[r2SCAN+rVV10] RuMnSe2 [P-4m2, no. 115]: mean atomic volume = 20.4 Å³ per atom
[DFT-r2SCAN] ThCr2Si2-type Ru2BaAs2 [I4/mmm, no. 139]: mean atomic volume = 21.5 Å³ per atom
[r2SCAN+rVV10] TaTl2NaS4 [Pmn2_1, no. 31]: mean atomic volume = 29.3 Å³ per atom
[r2SCAN+rVV10] Hg0.633Ge0.367Te [F-43m], random alloy (remark: The cell didn't keep the structure that is given, since its atoms moved up to 1.7 Å from their sites and it was strained by 25%, so its values are those of a distorted form): mean atomic volume = 31.8 Å³ per atom
[DFT-r2SCAN] SrAl2In2 [I4/mmm, no. 139], random substitutional alloy: mean atomic volume = 25.4 Å³ per atom
[DFT-r2SCAN] CuGaO2 [Pna21]: mean atomic volume = 11.9 Å³ per atom; vs lab value: volume = 11.90 Å³/atom (293 K, diffraction)
[r2SCAN+rVV10] ZnPtSr2 [R3m, no. 160]: mean atomic volume = 32.5 Å³ per atom
[r2SCAN+U] Ti2Sr2O5 [P4/mmm, no. 123]: mean atomic volume = 13.1 Å³ per atom
[r2SCAN+rVV10] RuSrP [P4/nmm, no. 129]: mean atomic volume = 24.0 Å³ per atom
[r2SCAN+rVV10] RuCaB [P4/nmm, no. 129]: mean atomic volume = 21.1 Å³ per atom
[r2SCAN+rVV10] Ru0.35Mo0.65S2 [R3m, no. 160], random substitutional alloy: mean atomic volume = 18.1 Å³ per atom
[r2SCAN+rVV10] Ti3Te2Se2 [C2/m], random alloy: mean atomic volume = 22.3 Å³ per atom
[r2SCAN+rVV10] C4H4O2N2 [P-1]: mean atomic volume = 8.9 Å³ per atom; vs lab value: volume = 9.57 Å³/atom (300 K, diffraction)
[DFT-r2SCAN] YV0.25As0.75O4 [I41/amd], random alloy: mean atomic volume = 13.2 Å³ per atom
[DFT-r2SCAN] Cu5Ag2 [C2/m]: mean atomic volume = 13.2 Å³ per atom
[DFT-r2SCAN] Ta3GaC2 [P63/mmc]: mean atomic volume = 13.1 Å³ per atom